Simulation summary

Formula  Symmetry  System  Theory  Result  experimental value
Mg1 O1  P63mc  -  SevenNet-l3i5 (machine-learned potential)  mean atomic volume 12 Å³/atom  Mg1 O1 (Fm-3m): volume 9.35 Å³/atom (300 K, diffraction)
Mo2 N4 Ta1 W1  P3m1  -  PET-MAD-S 1.6 (machine-learned potential)  elastic constant C44 38.21 GPa  -
Bi2 Nb1 Te3  P-3m1  at the lattice parameters of Bi2SbTe3  DFT (PBEsol)  mean nearest-neighbor separation 3.123 Å; average Nb-site bond length (6 nearest neighbors) 2.919 Å  -
Ba1 Cl3 Li1  Pm-3m  -  PBE+D4  νH 0.247; polycrystalline longitudinal sound velocity 4.272 km/s; transverse elastic wave velocity in the polycrystal 2.476 km/s; ΘD (elastic) 288.2 K  -